r²SCAN predicts that KInW2O8 (P-3m1) has a volume of 17.8 Å³ per atom. As measured, KInW2O8 (P-3c1) has a volume of 17.56 Å³/atom (diffraction). PBEsol predicts that In2Te5 (I4/m) has a volume of 33.2 Å³ per atom. In experiments on In2Te5 (C2/c), the volume is 35.19 Å³/atom (diffraction). PBEsol0 gives Mg2Pb3S5 (R-3m) (-2% uniaxial strain along [1-100]) a volume of 22.0 Å³ per atom. r2SCAN+rVV10 predicts that In3TeS2 (C2/m, #12) has a volume of 30.1 Å³ per atom. HSE06 predicts that Zr2TaC3 (P-3m1) has a volume of 12.2 Å³ per atom. r2SCAN+D3(BJ) gives beryllium telluride (BeTe) (F-43m, #216) a volume of 22.2 Å³ per atom. SG4 gives NbRu2 intermetallic (Fd-3m, #227) a volume of 15.1 Å³ per atom. MS-B86bl gives CsCl-type LiPd (Pm-3m, #221) (under biaxial strain of +1% in the (111) plane) a volume of 13.3 Å³ per atom. Experiment gives unstrained LiPd (Pm-3m) a volume of 13.19 Å³/atom (diffraction). HSE06 gives Ra2YMoO6 (Fm-3m) (+0.75% biaxial strain in the (001) plane) a volume of 15.2 Å³ per atom. PBEsol gives zirconium vanadium gallium nitride (ZrV2GaN) (Cmcm, #63) a volume of 13.2 Å³ per atom. PET-OMat-S (machine-learned potential) gives gallium aluminum nitride (GaAlN2) (I-42d, #122) a volume of 11.2 Å³ per atom. r2SCAN+SOC gives WMoPt2Al4 intermetallic (Pmmm, #47) a volume of 14.9 Å³ per atom. PBEsol gives InGa3SbAs3 (Amm2, #38) a volume of 25.4 Å³ per atom. PBEsol predicts that potassium sodium osmium oxide (KNaOsO4) (I-4, #82) has a volume of 19.4 Å³ per atom. r²SCAN gives rock-salt AgBr (Fm-3m, #225) a volume of 24.2 Å³ per atom. In the lab, it shows a volume of 24.04 Å³/atom (diffraction). LDA gives Ti2HfGa5 intermetallic (I4mm, #107) a volume of 15.7 Å³ per atom. r²SCAN predicts that Sc2GaAlN4 (P2/m) (+2% uniaxial strain along [100]) has a volume of 10.3 Å³ per atom. r²SCAN gives Cd4S2SeTe (R3m) a volume of 28.5 Å³ per atom. SevenNet-0 (machine-learned potential) predicts that LaIr2B2N (I4/mmm, #139) (uniaxial strain ∥ [001]: -0.8%) has a volume of 13.1 Å³ per atom. MACE-MPA-0 (machine-learned potential) predicts that copper cadmium aluminum sulfide (CuCdAlS3) (Cm, #8) (under biaxial strain of +1% in the (001) plane) has a volume of 21.2 Å³ per atom. r²SCAN predicts that W2V4C5Si (P3m1, #156) has a volume of 10.3 Å³ per atom. PBEsol predicts that AuAl intermetallic (P4/nmm, #129) has a volume of 16.5 Å³ per atom. r²SCAN gives scandium palladium phosphide (ScPdP) (F-43m, #216) a volume of 17.8 Å³ per atom. PBEsol predicts that PdNi2Al intermetallic (P4/mmm, #123) has a volume of 12.1 Å³ per atom.